First-principles data

Formula, Symmetry, Case, Method, Mean atomic volume [A^3/atom], measured
Co3Mo5Ni2, Cm, 10 GPa, DFT (PBEsol), 12.3, -
InPd6V, P4/mmm, 10 GPa, r2SCAN meta-GGA, 14.5, -
Fe2Co2Ni3, Cmmm, -, DFT (PBEsol), 10.7, -
HfS8Ti7, P-6m2, -, DFT (PBEsol), 14.7, -
LiAgCrO4, I-4, +2.4% uniaxial strain along [001], revTPSS, 14.8, -
Ba2YNbO6, Fm-3m, -, DFT (PBEsol), 14.8, volume = 14.99 Å³/atom (diffraction)
Mn2O8Sr, P-3m1, -, PET-OMat-S+D3(BJ) (machine-learned potential), 15.9, -
AlLiNbRh, F-43m, -, r2SCAN meta-GGA, 14.3, -